formula; symmetry; system; theory; remark; result; expt.
Ba2AgB2S6; C2/m; -; DFT (r2SCAN); -; "density 3.857 g/cm³; mean distance to the nearest neighbour 2.119 Å; lattice constant a 11.92 Å; lattice constant b 6.314 Å; lattice constant c 7.411 Å; β of the conventional cell 112.9 °"; -
AlGa4CuTe8; P-42m; under uniaxial strain of +3% in the [001] direction; DFT (r2SCAN); -; "onset of strong absorption (10 per μm) 1.899 eV; reflectance at 589 nm 33.36 %; refractive index at 589 nm 3.582; extinction coefficient at 589 nm 0.710; refractive index at 193 nm 1.519; extinction coefficient at 193 nm 2.231"; -
RhCaO6Br; P312; biaxially strained by +2.4% in the (0001) plane; BLYP; doubtful: the gap is so narrow that the bands may be crossed or inverted; calculated smallest direct gap 0.229 eV; -
Al4GaInSe6; Cm; -; DFT (LDA); -; calculated smallest direct gap 1.570 eV; -
Sn2CaBa3O9; P-3m1; -; BEEF-vdW; -; density of states within about 0.4 eV of the Fermi level 0.840 states/eV per atom; -
NiCo4RhPt2; P4/mmm; -; DFT (PBEsol); -; calculated band gap 0.0 eV; -
Lu2Si2O7; C2/m; at 3 GPa; hybrid DFT (HSE06); -; volume 12 Å³/atom; Lu2Si2O7 (C2/m) at ambient pressure: volume 12.51 Å³/atom (293 K, diffraction)
ReLaNa2N4; I-4; -; mBJ; -; electron effective mass 1.31 m_e; -
SnAsTe3; P2_1/m; -; rev-vdW-DF2; -; volume 31 Å³/atom; -
ZrNb3Si2; Fmm2; +1% biaxial strain in the (010) plane; DFT (PBEsol); -; volume 17 Å³/atom; -
ZnSr4O5; I4; -; DFT (PBEsol); doubtful; hole mass (harmonic mean over directions) 1.440 m_e; -
Sn2Ge3SSe4; R3m; -; DFT (PBEsol); -; formation energy -0.3 eV/atom; -